Compound & Symmetry & Case & Theory & Result & experiment \\
\hline
Al$_{4}$LaBa & P6/mmm, No. 191 & - & r²SCAN & crystal density 3.71 g/cm^3; formation energy with respect to competing phases 34 meV per atom; cohesive energy 3.78 eV per atom; density of states at the Fermi level 0.50 per eV per atom & - \\
Sc3Si5 on Si, doped to 2.5 × 10²⁰ cm⁻³ & - & - & our DFT code (LDA) & Schottky barrier height for electrons -0.0211 eV; interface separation work (W$_{sep}$) 2.85 J/m²; depth of E$_{F}$ in the slab's own bands 0.021 eV; log10 of the p-type contact resistance-area product -8.40 Ω cm² & - \\
TiN: the TiN(001) surface with 1 C, 1 O and 2 H added, and 1 Ti removed, structure 44a53f & - & - & r²SCAN & total energy change from the initial state -0.92 eV & - \\
BeCu$_{2}$SiS$_{4}$ & Pnma, No. 62 & - & r2SCAN+rVV10 & net magnetization 0.0 μB/atom & - \\
defect chalcopyrite CdGa2Se4 & I-4 & - & G₀W₀@r2SCAN & computed G0W0 band gap 2.56 eV & band gap 2.43 eV \\
ScPSe & P4/nmm, No. 129 & (001) surface plane & r2SCAN+rVV10 & surface energy 0.3 J/m² & - \\
30% CuBr-alloyed CuI:Na (N_Na = 10^16 cm⁻³, T$_{growth}$ = 350 °C, anion share = 0.7) & - & - & VASP (PBEsol with hybrid band edges) & log10 of the p-type carrier density in 1/cm³ 18.56; thermal ionisation energy of the acceptor 0.176 eV; decimal logarithm of the compensation charge density in cm⁻³ 18.65 & - \\
LaCaTeI$_{3}$ & P2$_{1}$/m, No. 11 & - & r2SCAN+rVV10 & crystal density 4.90 g/cm^3; formation energy with respect to competing phases 31 meV per atom; cohesive energy 4.03 eV per atom & - \\
Hg$_{5}$P$_{2}$Cl$_{4}$ & P2$_{1}$, No. 4 & - & r2SCAN+rVV10 & net magnetization 0.0 μB/atom & - \\
MgPdAs & Pnma & - & GGA-PBE & mean atomic volume 18 A^3/atom & - \\
Pt$_{3}$La & Pm-3m, No. 221 & (221) surface plane & r²SCAN & work function Φ 3.9 eV & - \\
ZrN-gated stack (high-k: 1.9 nm HfO$_{2}$, IL: 0.7 nm SiO$_{2}$) incorporating 3 N (O plane) and 4 Ga (contact plane) & - & - & drift-diffusion with the PBEsol/HSE06 barrier & transistor threshold voltage V$_{TH}$ 0.708 V & - \\
BaK$_{2}$Te$_{2}$ & P-3m1, No. 164 & (0001) surface plane & r2SCAN+rVV10 & surface energy 0.2 J/m² & - \\
RaCu & R-3m & - & optB86b-vdW & mean atomic volume 36 A^3/atom & - \\
Ti$_{4}$As$_{5}$ & P-6m2, No. 187 & (0001) surface plane & r²SCAN & surface energy 0.6 J/m² & - \\
ScOF & Fddd & - & r²SCAN & shear modulus μ 75 GPa; elastic modulus (E) 195 GPa & - \\